Mg₄SSeTe₂ in P4̄2m, no. 111, +1% biaxial strain in (001), no Poisson relaxation / DFT (PBEsol) (remark: without LO-TO splitting) / highest optical phonon frequency at Γ: 303 cm⁻¹
cubic indium nitride / AM05+SOC (remark: without LO-TO splitting) / highest optical phonon frequency at Γ: 448 cm⁻¹ [measured: InN (F-43m): highest zone-centre phonon = 457 cm⁻¹ (film, Raman scattering)]
Pb₂SSe in P4/nmm, no. 129 / DFT (LDA) (remark: without LO-TO splitting) / highest optical phonon frequency at Γ: 188 cm⁻¹
ReSSe, two-dimensional crystal / DFT (PBE) (remark: without LO-TO splitting) / highest optical phonon frequency at Γ: 392 cm⁻¹
Al₂BiLaO₆ in Imm2, no. 44 / MACE-MPA-0 (machine-learned potential) (remark: without LO-TO splitting) / highest optical phonon frequency at Γ: 722 cm⁻¹
Ge₃Si₇ in R3m, no. 160 / Tersoff (force field) (remark: without LO-TO splitting) / highest optical phonon frequency at Γ: 515 cm⁻¹ [measured: Ge3Si7 (alloy, Fd-3m): highest zone-centre phonon = 499 cm⁻¹ (film, Raman)]
CdMg₃Se₆Zn₂ in P3m1, no. 156 / DFT (PBE) (remark: without LO-TO splitting) / highest optical phonon frequency at Γ: 314 cm⁻¹
AuCoFe₂ in P4/mmm, no. 123 / SevenNet-l3i5 (machine-learned potential) (remark: doubtful: it relaxed to a cell whose proportions differ from the given one's by over 8%; without LO-TO splitting) / highest optical phonon frequency at Γ: 343 cm⁻¹
CNb₂Si in R3̄m, no. 166 / PET-MAD-S 1.6 (machine-learned potential) (remark: without LO-TO splitting) / highest optical phonon frequency at Γ: 617 cm⁻¹
GeSSe in P3m1, no. 156, -2.4% equibiaxial strain in (0001) / PBE+D3 (remark: without LO-TO splitting) / highest optical phonon frequency at Γ: 359 cm⁻¹
AlGa₅N₆ in Cm, no. 8 / GFN1-xTB (tight binding) (remark: without LO-TO splitting) / highest optical phonon frequency at Γ: 516 cm⁻¹
Ge₄Si₃Zr in P3m1, no. 156 / PET-OMAD-S (machine-learned potential) (remark: without LO-TO splitting) / highest optical phonon frequency at Γ: 380 cm⁻¹
arsenic, two-dimensional crystal / PET-OMat-S (machine-learned potential) (remark: without LO-TO splitting) / highest optical phonon frequency at Γ: 299 cm⁻¹
ZrPtSi in Pnma / MACE-MPA-0 (machine-learned potential) (remark: without LO-TO splitting) / highest optical phonon frequency at Γ: 335 cm⁻¹
wurtzite cadmium telluride, +1.5% [11̄00] uniaxial strain / DFT (PBEsol) (remark: without LO-TO splitting) / highest optical phonon frequency at Γ: 145 cm⁻¹ [measured: unstrained CdTe (F-43m): highest zone-centre phonon = 141 cm⁻¹ (Raman scattering)]
cesium magnesium fluoride in Pm3̄m, no. 221 / DFT (PBEsol) (remark: without LO-TO splitting) / highest optical phonon frequency at Γ: 305 cm⁻¹
Si₂Sn₂Sr in P3̄m1, no. 164 / PET-OMat-S (machine-learned potential) (remark: without LO-TO splitting) / highest optical phonon frequency at Γ: 286 cm⁻¹
Ag2BiPS4 in C2/m / PET-OMat-S+D3(BJ) (machine-learned potential) (remark: without LO-TO splitting) / highest optical phonon frequency at Γ: 283 cm⁻¹
FeSi-type ruthenium monosilicide in P2₁3, no. 198 / DFT (PBE) (remark: without LO-TO splitting) / highest optical phonon frequency at Γ: 436 cm⁻¹
O₆Sn₂TiZr in Amm2, no. 38 / DFT (PBE) (remark: without LO-TO splitting) / highest optical phonon frequency at Γ: 826 cm⁻¹
GaInS₂ in P3̄m1, no. 164 / PBE+D3(BJ) (remark: without LO-TO splitting) / highest optical phonon frequency at Γ: 323 cm⁻¹
C₆Si₅Sn in P3m1, no. 156 / GFN1-xTB (tight binding) (remark: without LO-TO splitting) / highest optical phonon frequency at Γ: 881 cm⁻¹
BeMg2O3 in Imm2 / MACE-MPA-0 (machine-learned potential) (remark: without LO-TO splitting) / highest optical phonon frequency at Γ: 702 cm⁻¹
ClFLi₂ in P4/mmm, no. 123, +3% [100] uniaxial strain / revTPSS (remark: without LO-TO splitting) / highest optical phonon frequency at Γ: 515 cm⁻¹
4H-Ge in P63/mmc / DFT (r2SCAN) (remark: without LO-TO splitting) / highest optical phonon frequency at Γ: 300 cm⁻¹ [measured: Ge (Fd-3m): highest zone-centre phonon = 301 cm⁻¹ (Raman spectroscopy)]
O₅RuW in Amm2, no. 38 / CHGNet 0.3.0 (machine-learned potential) (remark: without LO-TO splitting) / highest optical phonon frequency at Γ: 737 cm⁻¹
sodium oxide in Fm3̄m, no. 225, -1.2% [111] uniaxial strain / DFT (PBE) (remark: without LO-TO splitting) / highest optical phonon frequency at Γ: 283 cm⁻¹
B₂O₇SrTi₂ in R32, no. 155 / MACE-MPA-0+D3(BJ) (machine-learned potential) (remark: without LO-TO splitting) / highest optical phonon frequency at Γ: 1139 cm⁻¹
Ag₃Ni in P4/mmm, no. 123, -1% [110] uniaxial strain / DFT (PBEsol) (remark: without LO-TO splitting) / highest optical phonon frequency at Γ: 223 cm⁻¹
Mg₂S₆ScTa in Fm3̄m, no. 225 / PET-OMAD-S (machine-learned potential) (remark: without LO-TO splitting) / highest optical phonon frequency at Γ: 490 cm⁻¹
HfMnP in P4/nmm, no. 129 / PET-OMat-S (machine-learned potential) (remark: without LO-TO splitting) / highest optical phonon frequency at Γ: 369 cm⁻¹
BaBi₂Mg₂ in P3̄m1, no. 164, +3% equibiaxial strain in (0001) / DFT (PBE) (remark: without LO-TO splitting) / highest optical phonon frequency at Γ: 216 cm⁻¹